DFT results

Pnma Na2S5(110) on P4mm BaTiO3(110) was studied in r2SCAN+rVV10 with HSE06 band edges, where its valence band discontinuity ΔEv (positive if higher in Na₂S₅) equals 1.52 eV and its conduction band discontinuity ΔEc (positive if higher in Na₂S₅) equals 1.02 eV.
GdSi on Ge(110) was studied in r2SCAN with HSE06 band edges (remark: 4f levels left out), where its Ec − EF at the interface equals 0.500 eV and its EF − Ev at the interface equals 0.153 eV.
Within r2SCAN+rVV10, a Pt (111) [Fm3̄m]/Na₂PtO₂ (011) [Immm] stack is found to have a shortest nearest-neighbor distance across the interface of 2.87 Å and an interface dipole of 3.62 eV.
Within r2SCAN+rVV10 with HSE06 band edges, the NaF (100) [Fm3̄m]/CdSe (110) [F4̄3m] interface is found to have a valence band discontinuity ΔEv (positive if higher in NaF) of -3.96 eV and a conduction band discontinuity ΔEc (positive if higher in NaF) of 3.49 eV.
Measurements on Fe3Ga (Fm-3m) find an ordered moment of 1.7 μB (for Fe). Within DFT (r2SCAN), D03 Fe3Ga in Fm-3m is found to have a maximum atomic magnetic moment μ_max of 2.71 Bohr magnetons, a μ0M of 1.84 T, a magnitude of the spin polarisation of the Fermi-level density of states of 72 % and a min(E_non-FM) − EFM of 113 meV per magnetic atom.
Within r2SCAN+rVV10, a NaCl (100) [Fm3̄m]/Ca₂AsI (101̄4) [R3̄m] stack is found to have an interface separation energy of 0.302 J/m2, a shortest nearest-neighbor distance across the interface of 2.95 Å and an interface dipole of -0.712 eV.
Within r2SCAN+rVV10 with HSE06 band edges, MoO₃/SnS₂ bilayer is found to have a conduction band discontinuity ΔEc (positive if higher in MoO₃) of -1.69 eV.
P4/nmm PbClF(001) on P4/nmm BiOI(001), fit 2 was studied in r2SCAN+rVV10, where its interface separation energy equals 0.188 J/m2, its shortest nearest-neighbor distance across the interface equals 3.60 Å and its interface dipole equals 0.0725 eV.